At the PBEsol level, Ga substituting for Li (next to 4 Li, 1 Na and 3 Sc) in NaLi6Sc (R-3m) (1 in 24) shows a unit-cell edge length a of 4.949 Å, a length of lattice vector c of 24.71 Å, an average distance from the impurity site to the 8 nearest atoms of 2.844 Å and a change in cell volume per atom of -1.559 %.
According to PBE, the point defect Fe_Ru in marcasite-type RuSb2 (under -2.4% of biaxial strain in the (001) plane, 25% Fe) has a unit-cell edge length a of 5.874 Å, a unit-cell edge length b of 6.581 Å, a length of lattice vector c of 3.244 Å, an average distance from the impurity site to the 6 nearest atoms of 2.576 Å and a change in cell volume per atom of -0.844 %.
According to PBEsol, the point defect Cl_Se in pyrite-type ZnSe2 (Pa-3) (1 in 16) has a unit-cell edge length a of 6.232 Å, an average distance from the impurity site to the 4 nearest atoms of 2.650 Å and a change in cell volume per atom of -0.264 %.
According to LDA, trigonal Ni2In3 (P-3m1) has a unit-cell edge length a of 4.303 Å, a length of lattice vector c of 5.235 Å, a ρ of 9.135 g/cc, an avg. NN distance rNN of 2.593 Å and a shortest nearest-neighbor distance of 2.593 Å. Measurements on it find a = 4.39, c = 5.3 Å (δ', D5_13).
According to r²SCAN+rVV10, the point defect As_S in monoclinic PdSeS (P2_1/c) (1 in 8) has a unit-cell edge length a of 5.708 Å, a unit-cell edge length b of 5.785 Å, a length of lattice vector c of 7.169 Å, an average distance from the impurity site to the 3 nearest atoms of 2.391 Å and a change in cell volume per atom of -3.988 %.
According to LDA, cubic K3Sb (Fm-3m) has a unit-cell edge length a of 8.190 Å, a ρ of 2.890 g/cc, an avg. NN distance rNN of 3.546 Å and a shortest nearest-neighbor distance of 3.546 Å. As measured, it has a = 8.5 Å (cubic DO3) and a density of 2.59 g/cm³ (cubic, BiF3 type, X-ray density).
At the PBE level, the point defect Mn_Zn in trigonal ordered Cd0.5Zn0.5Te (P3m1) (under +2% of biaxial strain in the (0001) plane, 11.1% Mn) shows a unit-cell edge length a of 4.601 Å, a length of lattice vector c of 7.333 Å, an average distance from the impurity site to the 4 nearest atoms of 2.777 Å and a change in cell volume per atom of 0.001 %.
According to r2SCAN, the point defect Hf_Sn (site 2 of 3) in monoclinic SnWO5 (Cm) (1 in 6) has a unit-cell edge length a of 12.52 Å, a unit-cell edge length b of 7.133 Å, a length of lattice vector c of 7.167 Å, an average distance from the impurity site to the 5 nearest atoms of 2.053 Å and a change in cell volume per atom of -0.152 %.
According to PBEsol, a 2D sheet of BiSb3Te6 has a unit-cell edge length a of 4.261 Å, a unit-cell edge length b of 7.393 Å and an out-of-plane distance between the outermost atoms of 7.409 Å.
At the PBE level, the point defect Sn_Sb in A15 Ta3Sb (1 in 8) shows a unit-cell edge length a of 5.302 Å, an average distance from the impurity site to the 12 nearest atoms of 2.969 Å and a change in cell volume per atom of 0.137 %.
According to PBEsol, the point defect B_Si (site 1 of 3) in trigonal WSiC2 (P3m1) (11.1% B) has a unit-cell edge length a of 3.075 Å, a length of lattice vector c of 16.51 Å, an average distance from the impurity site to the 4 nearest atoms of 1.726 Å and a change in cell volume per atom of -1.956 %.
According to PBEsol, cubic Co3InN (Pm-3m) has a unit-cell edge length a of 3.791 Å, a ρ of 9.313 g/cc, an avg. NN distance rNN of 2.053 Å and an average distance from Co to its 2 nearest neighbors of 1.896 Å. In the lab, it shows a = 3.854 Å (powder diffraction).